Simulation summary

crystal; space group; system; measured; theory; remark; result
AlLiH4; P-43m, cubic; substitutional Co impurity at the Al site, 1 in 8; -; DFT (PBEsol); -; "total magnetization of the cell 2 μ_B; maximum local spin moment 1.359 μ_B"
PtS2; P-3m1, trigonal; isolated sheet, 1 layer; -; DFT (PBEsol); -; CBM depth below vacuum 4.62 eV
ScTa2NbRe2; Cm; -; -; RPBE; doubtful: it includes the strain energy of another functional's geometry; alloy formation enthalpy from the Cm parent compounds ScNb3Re2 and ScTa3Re2 6.446 meV per atom
GaAl3N4; P-43m; Pb substituting for Al, 1 in 12; -; PBEsol+D3; doubtful: it includes the strain energy of another functional's geometry; substitution energy E_sub 6.05 eV
ordered MoS0.75Te1.25; Pm, monoclinic; substitutional As impurity at the S site (site 1 of 3), 1 in 6; -; r²SCAN+rVV10; doubtful: it includes the strain energy of another functional's geometry; substitution energy E_sub 1.80 eV
Hf2S2SeTe; P3m1; neutral Hf vacancy (6-fold site), 24-atom cell; -; rVV10; doubtful: the cell, or its vacuum, may be too small for this result; D(E) averaged from about 0.4 eV below to about 0.4 eV above E_F 0.204 states/eV per atom
ordered Sb2S0.5SeTe1.5; Cm, monoclinic; -; -; PET-OMat-S+D3(BJ) (machine-learned potential); -; softest optical mode frequency at q = 0 (negative if unstable) 36.68 cm⁻¹
ordered Ga0.25Sc0.5Al0.25N; Pm, monoclinic; -; -; DFT (PBE); -; formation energy -1.24 eV atom⁻¹
L11 PtCo; R-3m; -; PtCo (P4/mmm): volume = 13.34 Å³/atom (diffraction); MACE-MPA-0 (machine-learned potential); -; volume per atom 13.7 A^3/atom
MoP2(010) slab; Cmc21, orthorhombic; 11.1 Å film; -; DFT-LDA; -; D(E) averaged from about 0.2 eV below to about 0.2 eV above E_F 0.248 states/eV per atom
Bi2Te2Se; -; neutral Bi on the Se site in a sheet, 35-atom cell; -; HSEsol; -; CBM depth below vacuum 5.34 eV
ordered HfSi0.75Ge0.25O4; P-43m, cubic; -; -; MACE-MPA-0+D3(BJ) (machine-learned potential); -; formation energy -3.00 eV atom⁻¹
WCu2S2Se2; P2, monoclinic; isolated sheet, 1 layer; -; DFT-LDA; -; ionization potential 5.63 eV
ordered GaSe0.625S0.375; -; isolated sheet; -; HSE06@PBE; doubtful; ionization potential 6.41 eV
Cd5S3SeTe; Cm; neutral Cd vacancy (site 4 of 5), 30-atom cell, from the pure elements; -; PBE+D3; doubtful: it includes the strain energy of another functional's geometry; defect formation energy 3.50 eV
Ni2CoFeB4; Pm, monoclinic; neutral Fe on the Ni site (site 2 of 2), 32-atom cell; -; r2SCAN meta-GGA; doubtful: the average over energy may be far from the value at the Fermi level itself, and can even change the other way; D(E) averaged from about 0.4 eV below to about 0.4 eV above E_F 0.371 states/eV per atom
Ga2InAsSb2; P3m1, trigonal; substitutional Te impurity at the Sb site (next to 1 Ga and 3 In), 1 in 8; -; r2SCAN meta-GGA; -; substitution energy E_sub -0.13 eV
Al8BC5; R-3m, rhombohedral; neutral N interstitial, 42-atom cell; -; DFT (PBEsol); -; largest atomic shift in the host crystal 0.406 Å
ordered Mg0.8Zn0.2O(100) slab; C2/m, monoclinic; 8.6 Å film; -; rigid-ion Morse (force field); -; γ_surf 2.87 J m-2
NbTiGe4; F222, orthorhombic; -; -; DFT (PBEsol); -; volume per atom 15.9 A^3/atom
Ti4AlGeC2; P-6m2; Si substituting for Ge, 1 in 4; -; DFT-LDA; -; substitution energy E_sub 0.12 eV
coloradoite (HgTe); -; -; a = 6.46 Å (sphalerite, 298 K), density = 8.17 g/cm³; DFT (PBEsol); -; "lattice constant a 6.518 Å; mass density 7.874 g/cm3; mean nearest-neighbour (NN) spacing 2.822 Å; mean interatomic distance between tellurium and its 4 nearest neighbouring atoms 2.822 Å"
α-Bi2Mg3(11-20) slab; -; 9.4 Å film; -; HSE06 hybrid DFT; -; calculated minimum direct band gap 0.465 eV
CsSbP2O8; P-3, trigonal; neutral P vacancy defect, 36-atom cell, from the pure elements; -; PBEsol+D3; doubtful: it includes the strain energy of another functional's geometry; defect formation energy 10.12 eV